{"compound": "Zr4AlIn intermetallic", "space_group": "#6", "method": "DFT (r2SCAN)", "volume [Å³ per atom]": 21.5}
{"compound": "K2ZrBr5Cl", "space_group": "#107", "method": "DFT (PBEsol)", "volume [Å³ per atom]": 31.4}
{"compound": "NpCo2 intermetallic", "space_group": "#227", "method": "PET-OMat-S (machine-learned potential)", "volume [Å³ per atom]": 13.7, "lab value": "volume 14.56 Å³/atom (diffraction)"}
{"compound": "Ta4Pd", "space_group": "Fmmm", "method": "MACE-MPA-0 (machine-learned potential)", "shear modulus (Hill average) [GPa]": 55.04, "Young's modulus (Hill average) [GPa]": 151.2, "Poisson's ratio (Hill average)": 0.374, "longitudinal speed of sound in a polycrystal [km/s]": 4.167, "transverse speed of sound in a polycrystal [km/s]": 1.872, "elastic Debye temperature [K]": 241.9}
{"compound": "indium gallium arsenide InGaAs2", "space_group": "#166", "method": "DFT (r2SCAN)", "density [g/cm³]": 6.631, "mean distance to the nearest neighbour [Å]": 2.717}
{"compound": "double perovskite Cs2AgAsCl6", "method": "DFT (PBEsol)", "computed smallest direct gap [eV]": 2.226}
{"compound": "Ga3PBi2", "space_group": "#123", "method": "hybrid DFT (HSE06)", "formation energy [eV per atom]": 0.20}
{"compound": "In3GaTeS3", "space_group": "#6", "method": "MS-PBEl", "hole mass (harmonic mean over directions) [m_e]": 3.913}